Calculated properties

SrCu2Ga (space group R-3m)
functional: r2SCAN
atomic volume: 21 Å^3/atom
experiment: volume = 20.96 Å³/atom (diffraction)

CaSnTi2O6 (space group P4/mmm)
functional: PBE
softest optical mode frequency at q = 0 (negative if unstable): -175.8 1/cm
mean high-frequency relative permittivity: 7.638